Crystal; Symmetry; Case; Theory; Remark; Result; experimental value
BaAu3Ga2; P6/mmm; -; DFT (PBEsol); -; B_0 84 GPa; -
Co6 Pb2 Sn1 Zn3; Immm, orthorhombic; -; DFT (PBEsol); -; formation enthalpy 0.17 eV atom⁻¹; -
cubic perovskite BaNbO3; Pm-3m, cubic; -; DFT (PBEsol); -; volume per atom 13.5 Å³ per atom; volume = 13.18 Å³/atom (diffraction)
Na3Ag3Sb2; R-3m; +2% uniaxial strain along [0001]; MACE-MPA-0 (machine-learned potential); -; volume per atom 27.0 Å³ per atom; -
ordered AgI0.75Br0.25; I-42m, tetragonal; -; hybrid DFT (HSE06); -; calculated lowest direct band-gap energy E_dir 2.460 eV; -
chalcopyrite MgSiAs2; I-42d, tetragonal; pressure: 1 GPa; DFT (PBEsol); -; volume per atom 23.0 Å³ per atom; -
Al3 As6 Bi1 Ga2; P3m1, trigonal; -; PBEsol+SOC; -; volume per atom 24.6 Å³ per atom; -
Ba2 La1 Nb1 O6; C2/m, monoclinic; ε_[100] = -1%, uniaxial; DFT (LDA); -; calculated lowest direct band-gap energy E_dir 3.229 eV; -
Cd4MgS5; I-4m2; -; DFT (r2SCAN); without LO-TO splitting; highest optical phonon frequency at Γ 362 1/cm; -
In1 Na1 Se1 Te1; I212121, orthorhombic; -; DFT (r2SCAN); without LO-TO splitting; highest optical phonon frequency at Γ 205 1/cm; -
CaIrAg; Imma; -; LAK; doubtful: it includes the strain energy of another functional's geometry; formation enthalpy -0.23 eV atom⁻¹; -
Mo1 Nb4 Ta1; P-3m1, trigonal; -; DFT (PBEsol); -; "stiffness matrix element C33 246.5 GPa; stiffness matrix element C44 54.38 GPa; intraband plasma frequency ω_p (isotropic average) 7.439 eV; bare in-plane plasma frequency ω_p,ab 7.397 eV; intraband plasma energy for polarisation parallel to the c axis 7.521 eV; ρ_0λ averaged over transport directions 5.489 10⁻¹⁶ Ω m²"; -
Au1 Ba1 Pt1 Zn2; I4mm, tetragonal; -; r2SCAN+SOC; -; formation enthalpy -0.61 eV atom⁻¹; -
Cd1 I4 Li2; Cmmm, orthorhombic; -; DFT (PBEsol); -; "shear modulus (VRH average) 11.21 GPa; Young's modulus (Voigt–Reuss–Hill average) 27.95 GPa; highest Gamma-point phonon wavenumber of the calculated cell 270.6 1/cm; Poisson's ratio ν_H in the Hill approximation 0.246; longitudinal sound velocity v_l (polycrystalline) 2.578 km s⁻¹; v_t (polycrystal) 1.495 km s⁻¹"; -
O4 Pt1 Sn1; Cmmm, orthorhombic; -; TASK; -; calculated lowest direct band-gap energy E_dir 0.409 eV; -
BeZnCdS2Se; P21; -; PET-OMAD-S (machine-learned potential); -; volume per atom 19.8 Å³ per atom; -
MgScNO; Pmma; -; hybrid DFT (HSE06); -; lowest Γ-point phonon frequency excluding acoustic modes (imaginary reported as negative) 129.5 1/cm; -
B2 Ge1 Mg1 O6; R-3, rhombohedral; under biaxial strain of +1.5% in the (11-20) plane; hybrid DFT (HSE06); -; calculated lowest direct band-gap energy E_dir 6.498 eV; -
Ti2WPd3Ge3; Amm2; -; PET-OMAD-S (machine-learned potential); without LO-TO splitting; highest optical phonon frequency at Γ 275 1/cm; -
Ge2 Pt1; Pnnm, orthorhombic; -; HSE12; -; density of states within about 0.2 eV of the Fermi energy 0.242 states/eV per atom; -
MoNi2; C2/c; -; r2SCAN+rVV10; -; density of states within about 0.2 eV of the Fermi energy 0.754 states/eV per atom; -
Br1 Fr1 I2 Rb2; Cm, monoclinic; -; DFT (PBEsol); doubtful; directional harmonic mean hole mass ⟨1/m_h*⟩⁻¹ 1.464 m₀; -
SOD-ZnO; -; -; DFT (LDA); -; volume per atom 14.1 Å³ per atom; ZnO (P63mc): volume = 11.90 Å³/atom (298 K, diffraction)
beta-Nb2N; -; -; TM; -; density of states within about 0.2 eV of the Fermi energy 0.391 states/eV per atom; -
In1 Zr3; P63/mmc, hexagonal; -; PET-OMAD-S (machine-learned potential); -; "shear modulus (VRH average) 41.68 GPa; Young's modulus (Voigt–Reuss–Hill average) 109.7 GPa; stiffness matrix element C11 153.9 GPa; stiffness matrix element C12 79.36 GPa; stiffness matrix element C13 63.36 GPa; stiffness matrix element C33 174.0 GPa"; -
Ta2VN3; Ima2; -; DFT (r2SCAN); doubtful: two programs disagree under PBEsol; ρ_calc 11.80 g/cm^3; -
ordered Mg2NBr0.5I0.5; R-3m, rhombohedral; -; PET-MAD-S 1.6 (machine-learned potential); -; volume per atom 16.4 Å³ per atom; -
ordered In0.75Ga0.25Se0.75S0.25; Cm, monoclinic; pressure: 6 GPa; PET-MAD-S 1.6+D3(BJ) (machine-learned potential); -; lowest Γ-point phonon frequency excluding acoustic modes (imaginary reported as negative) 42.84 1/cm; -
Br1 Cd1 S2 Sb1; C2/m, monoclinic; -; DFT (PBEsol); -; "lowest Γ-point phonon frequency excluding acoustic modes (imaginary reported as negative) 35.30 1/cm; mean high-frequency relative permittivity 9.130; direction-averaged n(0) 3.022"; -
Co3 Ni2 Ru1; P3m1, trigonal; -; PET-OMat-S (machine-learned potential); -; formation enthalpy 0.09 eV atom⁻¹; -
La2Ag2SiGa; P3m1; -; DFT (PBEsol); -; "density of states within about 0.2 eV of the Fermi energy 0.852 states/eV per atom; shear modulus (VRH average) 28.42 GPa; Young's modulus (Voigt–Reuss–Hill average) 75.58 GPa; stiffness matrix element C11 134.5 GPa; stiffness matrix element C12 69.03 GPa; stiffness matrix element C13 58.91 GPa"; -
Mg5CdPt4Au2; I4/mmm; at 10 GPa; DFT (PBEsol); -; volume per atom 15.1 Å³ per atom; -